In4AlAs4Sb [R3m] (+2.25% shear strain between [1-100] and [11-20]) was studied in HISS, where its calculated band gap equals 0.85 eV. FrNbS₂Se₂Tl₂ [Fmm2, No. 42] was studied in HSE06 hybrid DFT, where its calculated band gap equals 2.53 eV. Within HSE06 hybrid DFT, the zirconium hafnium carbide ZrHfC₂ [R3m, No. 160] is found to have a calculated band gap of 0.90 eV. Within HSE06 hybrid DFT, As₄Ga₂In₅Sb₃ [R3m, No. 160] (-2.4% uniaxial strain along [0001]) is found to have a calculated band gap of 0.00 eV. Within HSE06 hybrid DFT, Fr2LuAgBr6 [Fm-3m] (+1.5% uniaxial strain along [110]) is found to have a calculated band gap of 4.24 eV. Within HSE06 hybrid DFT, the La-Ag-Zn compound LaAg₄Zn₂ [I4/mmm, No. 139] (on the lattice of LaAg4Al2) is found to have a calculated band gap of 0.00 eV. Nb3Cu2 [I4/mmm] (on the lattice of V3Cu2) was studied in HSE06 hybrid DFT, where its calculated band gap equals 0.00 eV. the Zr-In-Zn compound ZrInZn₂ [I4̄m2, No. 119] was studied in HISS, where its calculated band gap equals 0.00 eV. IO2F [Cc] was studied in PBEsol+D3(BJ) (remark: doubtful: this method may have relaxed the cell to another structure than the given one), where its calculated band gap equals 2.00 eV. BCd₂ClN₂ [C2/c, No. 15] was studied in DFT (PBEsol), where its calculated band gap equals 1.44 eV. Within B3LYP, AsGa₄PSb₂ [I4̄, No. 82] (+0.5% uniaxial strain along [100]) is found to have a calculated band gap of 0.94 eV. Within DD-r2SCANH, BMg₃N₃ [P4/mmm, No. 123] (+2.4% uniaxial strain along [001]) is found to have a calculated band gap of 2.18 eV. Within HSE06 hybrid DFT, NaBaLaWO6 [F-43m] is found to have a calculated band gap of 3.93 eV. Cd₃HgSe₂Te₂ [Cmm2, No. 35] was studied in LAK, where its calculated band gap equals 0.69 eV. Rh2O3(II)-type Ga₂O₃ was studied in DD-r2SCANH, where its calculated band gap equals 5.41 eV. In the lab, Ga2O3 (C2/m) shows a band gap of 4.8 eV. Within evGW0@r2SCAN, half-Heusler GeNiZr (+3% biaxial strain in the (001) plane) is found to have a calculated band gap of 1.18 eV. Within GAM, CsKS2 [Imm2] is found to have a calculated band gap of 1.63 eV. Within HSE06 hybrid DFT, SrNa6F8 [R-3] is found to have a calculated band gap of 7.70 eV. the scandium thallium indium chloride ScTl₂InCl₆ [R3, No. 146] was studied in LC-ωPBE, where its calculated band gap equals 8.50 eV. Within optB86b-vdW, the Hf-Rh-Pt-Al compound HfRhPtAl [I4̄m2, No. 119] is found to have a calculated band gap of 0.00 eV. Within GW (G0W0 from r2SCAN), the lanthanum indium copper oxide LaInCu₂O₄ [P3̄m1, No. 164] is found to have a calculated band gap of 1.51 eV. 4Hb-S₂Ta (-1% biaxial strain in the (0001) plane) was studied in HSEsol, where its calculated band gap equals 0.00 eV. Within evGW0@r2SCAN, the barium copper hafnium sulfide BaCu₂HfS₄ [I222, No. 23] (-1.2% uniaxial strain along [100]) is found to have a calculated band gap of 2.26 eV. Within PBEsol+D3(BJ), moissanite-6H (CSi) (+1% biaxial strain in the (10-10) plane, other dimensions held) is found to have a calculated band gap of 1.79 eV. Measurements on unstrained CSi (6-layer polytype, P63mc) find a band gap of 3.02 eV (an indirect gap, less the exciton's binding energy, at 4.2 K, by photoluminescence). Cd₂GeP₄Si [I4̄, No. 82] was studied in GLLB-SC, where its calculated band gap equals 2.18 eV. Within HSE06 hybrid DFT, the Cu-Ag compound CuAg₃ [P6̄m2, No. 187] is found to have a calculated band gap of 0.00 eV. the hafnium zirconium iridium arsenide HfZrIr₂As₂ [P4̄m2, No. 115] was studied in HSE06 hybrid DFT, where its calculated band gap equals 0.70 eV. Within r2SCAN meta-GGA, Na2In2TeSe3 [C2] is found to have a calculated band gap of 1.89 eV. Within MN12-SX, AsAu₄Ca₄P₃ [Imm2, No. 44] is found to have a calculated band gap of 0.00 eV. Within r2SCAN+rVV10, the cobalt cadmium boride Co₃Cd₂B₂ [Cmmm, No. 65] is found to have a calculated band gap of 0.00 eV. the hafnium titanium vanadium nitride HfTiVN₃ [Imm2, No. 44] was studied in HSE06 hybrid DFT, where its calculated band gap equals 0.00 eV. Within HSE06 hybrid DFT, BaRh3B2 [P6/mmm] is found to have a calculated band gap of 0.00 eV.